Calculated properties

| Compound | Symmetry | System | Functional | Remark | Result | experimental value |
|---|---|---|---|---|---|---|
| CaZn2As2 | P-3m1, #164 | (11-20) facet, d_slab = 8.4 Å | PBE | - | average nearest-neighbor distance 2.591 angstrom; extent of the slab's atomic coordinates along the surface normal 6.608 angstrom; shortest nearest-neighbor distance 2.479 angstrom | - |
| Ag3Cu5O4 | P2/m, #10 | neutral Ag vacancy (V_Ag) (site 2 of 3), supercell size: 24 atoms | PBE+D3(BJ) | doubtful | net μ_spin per cell 0.384 μ_B; maximum local spin moment 0.037 μ_B | - |
| Si-II | - | (110) facet, d_slab = 10.2 Å | PBE | doubtful: the k-mesh, or the interpolation on it, may be too coarse | electronic density of states near the Fermi level (within about 0.2 eV) 0.408 states/eV per atom | - |
| Ti | Cmcm | - | EAM (force field) | - | volume 17.9 Å^3/atom | Ti (P63/mmc): volume 17.66 Å³/atom (diffraction) |
| ferroelectric LiNbO3 | R3c | - | PBE | - | volume 10.9 Å^3/atom | volume 10.63 Å³/atom (293 K, diffraction) |
| Hf2ZrCN | R3m, #160 | (11-20) facet, d_slab = 9.7 Å | r2SCAN | - | E_vac − EF 3.45 eV | - |
| chalcopyrite CuInSe2 | I-42d, #122 | - | r2SCAN | - | volume 24.6 Å^3/atom | volume 24.30 Å³/atom (293 K, diffraction) |
| ZrMoN2 | P-6m2 | (11-20) surface, 8.9 Å film | PBE | doubtful: it includes the strain energy of another functional's geometry | γ_surf 1.47 J m-2 | - |
| Nb2C | P-3m1, #164 | (10-10) facet, d_slab = 10.8 Å | PBEsol | - | electronic density of states near the Fermi level (within about 0.2 eV) 0.708 states/eV per atom | - |
| Cd2I3Cl | R-3m | sheet, 2 layers | r2SCAN+D3(BJ) | doubtful | reciprocal of the direction-averaged inverse hole effective mass 0.617 m0 | - |
| ZrTiInN | P-6m2, #187 | - | r2SCAN | - | electronic density of states near the Fermi level (within about 0.2 eV) 0.493 states/eV per atom | - |
| ordered GeSe0.5Te0.5 | P21/m, #11 | two-dimensional (2D) nanosheet, 2-layer | LDA | doubtful: the cells may differ in a second way, such as a distortion that only some of them made, so their differences needn't come from the stated change | cleavage energy Ecl 0.46 J m-2 | - |
| Ga4AlPAs4 | Imm2, #44 | (100) facet, d_slab = 8.0 Å | r2SCAN | - | ionisation energy 5.37 eV | - |
| 2H-GaP | - | - | GLLB-SC | - | calculated VBM–CBM gap 2.25 eV | GaP (P63mc): band gap 2.19 eV (nanostructure, film, 10 K, photoluminescence excitation) |
| Zr2AlC MAX phase | P63/mmc | neutral Al-on-Zr antisite, 32-atom cell | PBEsol | - | electronic density of states near the Fermi level (within about 0.4 eV) 0.415 states/eV per atom | - |
| CdHg5Te6 | P31m | - | PW91 | - | calculated electronic gap between occupied and empty levels 0.000 eV | - |
| In4AlGaP4As2 | P2, #3 | neutral Ga antisite on the In site (Ga_In) (site 1 of 2), 24-site supercell, all Δμ = 0 relative to the elemental phases | PBEsol | - | formation enthalpy -0.26 eV | - |
| TiNbO4 | I-4m2 | - | PBEsol | - | ρ_calc 4.668 g cm⁻³; average nearest-neighbor distance 1.988 angstrom; average distance from Ti to its 6 nearest neighbors 1.996 angstrom | - |
| H4CdZnO4 | P2/m | sheet, 1 layer | rev-vdW-DF2 | - | calculated VBM–CBM gap 2.07 eV | - |
| WZrS3Se | P3m1, #156 | neutral Zr antisite on the W site (Zr_W), 24-site supercell, all Δμ = 0 relative to the elemental phases | PBE+D3(BJ) | - | formation enthalpy -1.50 eV | - |
| V3Ga | Cmmm, #65 | - | PW91 | - | formation energy -0.08 eV/atom | - |
| InAlN2 | R3m | (11-20) surface, 5.0 Å film | LDA | - | ionisation energy 5.14 eV | - |
| SiO2 | Pna21, #33 | (100) facet, d_slab = 10.2 Å | PBE+D3(BJ) | - | calculated direct band gap 2.367 eV | bulk SiO2 (P42/mnm): optical gap 8.75 eV (single crystal, 290 K, optical absorption threshold) |
| MgGeAs2 | Pna21, #33 | (010) facet, d_slab = 12.6 Å | PBEsol+D3 | - | calculated direct band gap 1.334 eV | - |
| A15 Nb3Ga | - | substitutional Zr on the Nb site (Zr_Nb), 1 out of 24 | PBE | - | substitutional energy 0.02 eV | - |
| In2AlGaP4 | Cm, #8 | - | PBE | - | transverse wave speed cT in a polycrystalline solid 3.126 km/s; θD from elastic constants 361.4 K | - |
| ZrTa3Si2Ge2 | Fmmm | - | PET-OMAD-S (machine-learned potential) | - | volume 16.5 Å^3/atom | - |
| Si4CGe3 | Pm, #6 | neutral C vacancy (V_C) (site 1 of 2), 32-site supercell, all Δμ = 0 relative to the elemental phases | PET-OMat-S (machine-learned potential) | - | formation enthalpy 0.23 eV | - |
| SrCaOsH6 | F-43m, #216 | - | PW91 | - | formation energy -0.60 eV/atom | - |
| In5P3AsSb | R3m, #160 | (11-20) facet, d_slab = 8.7 Å | PBEsol | - | electron affinity 3.92 eV | - |
| Ga6AsP2Sb3 | P31m, #157 | - | r2SCAN+rVV10 | doubtful: it includes the strain energy of another functional's geometry | energy of mixing ΔE_mix (reference states: Ga2AsSb and Ga2PSb, both in space group P3m1) -1.489 meV atom⁻¹ | - |
| InGaSeTe | Cm, #8 | two-dimensional (2D) nanosheet, 2-layer | r2SCAN | - | calculated direct band gap 1.206 eV | - |